Q: What does r²SCAN+D3(BJ) give for C2H4N4 in No. 14?
A: The direction-averaged hole mass m_h (harmonic mean) is 4.856 mₑ.

Q: What does HLE17 give for ordered Hf0.25Ti0.25Zr0.5Se2 in No. 5?
A: The calculated bandgap energy is 0.4 eV.

Task: estimate the r2SCAN meta-GGA result for Cu3SbS4 in No. 215 (lattice fixed to that of Cu3AsS4).
Answer: calculated bandgap energy 0.0 eV
Experimentally, unstrained Cu3SbS4 (famatinite, I-42m) has a band gap of 0.74 eV (298 K).

Q: What does PBEsol+DMFT give for Ti2PtAl3 in No. 65?
A: The largest local d moment surviving at long times in the paramagnet is 0.271 Bohr magnetons, the largest instantaneous d-shell magnetic moment is 1.647 Bohr magnetons and the quasiparticle mass enhancement factor m*/m_b is 1.251.

Task: estimate the vdW-DF2 result for FeV2TeSe5 in No. 8 (lattice fixed to that of FeV2TeS5).
Answer: density of states within about 0.2 eV of the Fermi energy 0.569 states/eV per atom, spin polarization near the Fermi level -41.53 % and largest atomic spin magnetic moment 1.976 Bohr magnetons

Task: estimate the DFT (PBEsol) result for AlB4N5 in No. 119.
Answer: min. optical phonon freq. at Γ (imag. as negative) 244.0 cm^-1

Task: estimate the DFT (PBEsol) result for CuIn3P2Te2 in No. 115.
Answer: G_Hill 25.12 GPa, polycrystalline Young's modulus (Hill) 65.82 GPa, elastic tensor component C11 95.32 GPa, elastic tensor component C12 30.86 GPa, elastic tensor component C13 46.75 GPa and elastic tensor component C33 80.29 GPa

Q: What does r²SCAN+SOC give for Hf2VRu in P4/mmm (on the lattice of Hf2TaRu)?
A: The density of states within about 0.2 eV of the Fermi energy is 1.189 states/eV per atom.

Q: What does HSE06 hybrid DFT give for ordered Ge0.5Si3.5C in No. 44 (lattice fixed to that of SnSi7C2)?
A: The calculated bandgap energy is 0.0 eV.

Task: estimate the SevenNet-0 (machine-learned potential) result for CrCo3 in No. 139 (-1% isotropic strain within the (001) plane).
Answer: strain energy per atom 0.739 meV/atom and mean biaxial stress (tension positive) -1.117 GPa

Q: What does mBJ give for ScAl2N3 in No. 38?
A: The direction-averaged hole mass m_h (harmonic mean) is 0.501 mₑ.

Q: What does SCAN give for ordered Hf0.5Zr0.5N in No. 12?
A: The density of states within about 0.4 eV of the Fermi energy is 0.304 states/eV per atom.

Task: estimate the BEEF-vdW result for Rb2CdGeTe4 in No. 121.
Answer: calculated bandgap energy 0.7 eV

Task: estimate the r2SCAN meta-GGA result for Sr2CuN2O8 in No. 12.
Answer: direction-averaged hole mass m_h (harmonic mean) 1.464 mₑ, largest atomic spin magnetic moment 0.609 Bohr magnetons and 50th-percentile optical transition energy 10.16 eV

Task: estimate the r²SCAN+rVV10 result for Fr2PdH4 in I4/mmm.
Answer: electron effective mass 0.50 mₑ

Q: What does mBJ give for SrB2PtO6 in No. 148?
A: The electron effective mass is 2.16 mₑ.

Task: estimate the DFT (PBEsol) result for tetragonal TlSe in I4/mcm (remark: without LO-TO splitting).
Answer: top zone-centre optical mode 190 cm^-1

Task: estimate the PET-MAD-S 1.6 (machine-learned potential) result for HfAl2Ta6C6 in Immm.
Answer: G_Hill 120.8 GPa, polycrystalline Young's modulus (Hill) 309.2 GPa, ν (Hill average) 0.279, v_L (polycrystal) 5.735 km/s, v_t (polycrystal) 3.174 km/s and Θ_D (elastic) 449.7 K

Q: What does DFT-LDA give for RbCuF6 in No. 148 (remark: doubtful)?
A: The electron effective mass is 5.07 mₑ.

Task: estimate the r2SCAN meta-GGA result for MgIrLi2 in F-43m (remark: doubtful).
Answer: mean Fermi speed 6.501 10⁵ m/s

Q: What does SCAN+rVV10 give for YSeF in No. 12?
A: The calculated bandgap energy is 2.8 eV.

Q: What does mBEEF give for Cr3Rh13 in No. 38?
A: The net magnetization is 0.3 μB per atom.

Task: estimate the DFT (PBEsol) result for Hf5Ru3 in No. 123 (lattice fixed to that of Ti5Ru3).
Answer: elastic tensor component C33 479.1 GPa, elastic tensor component C44 150.5 GPa, ν (Hill average) 0.321, v_L (polycrystal) 5.607 km/s, v_t (polycrystal) 2.880 km/s and Θ_D (elastic) 392.9 K

Q: What does PET-OMat-S (machine-learned potential) give for DyAgCu4 in No. 216 (-2% isotropic strain within the (111) plane)?
A: The mean atomic volume is 15 Å3/atom.

Q: What does HSE06 hybrid DFT give for Ti2AlC MAX phase (-1% [1-100] uniaxial strain)?
A: The calculated bandgap energy is 0.0 eV.
Measurements on unstrained Ti2AlC (MAX phase, P63/mmc) find a band gap of 0 eV (a metal, no gap).

Q: What does DFT (PBEsol) give for rhombohedral LaCoO3 (+1% isotropic strain within the (0001) plane)?
A: The mean atomic volume is 11 Å3/atom.
Experiment gives unstrained LaCoO3 (Pm-3m) a volume of 11.15 Å³/atom (diffraction).

Task: estimate the DD-r²SCANH result for Cs2NaCoC6N6 in No. 225 (+3.6% equibiaxial strain in (001), other strain components zero).
Answer: calculated bandgap energy 9.7 eV

Task: estimate the r2SCAN meta-GGA result for PbHg4S2Se3 in No. 44.
Answer: heat of formation -0.2 eV per atom

Task: estimate the r2SCAN meta-GGA result for Sr2NiO3Cl in No. 129.
Answer: elastic tensor component C13 38.44 GPa, elastic tensor component C33 56.17 GPa, elastic tensor component C44 42.27 GPa, largest atomic spin magnetic moment 0.933 Bohr magnetons, ν (Hill average) 0.218 and v_L (polycrystal) 4.972 km/s

Q: What does r2SCAN meta-GGA give for Fe7Co3 in No. 156?
A: The heat of formation is 0.1 eV per atom.

Q: What does DFT-LDA give for ordered Sr0.5Ca0.5SO4 in No. 148 (+1.6% [0001] uniaxial strain)?
A: The calculated bandgap energy is 5.9 eV.

Task: estimate the HSE06 hybrid DFT result for AcLaTl2Te3Se in C2/m (+0.5% biaxial strain in the (001) plane).
Answer: electron effective mass 0.66 mₑ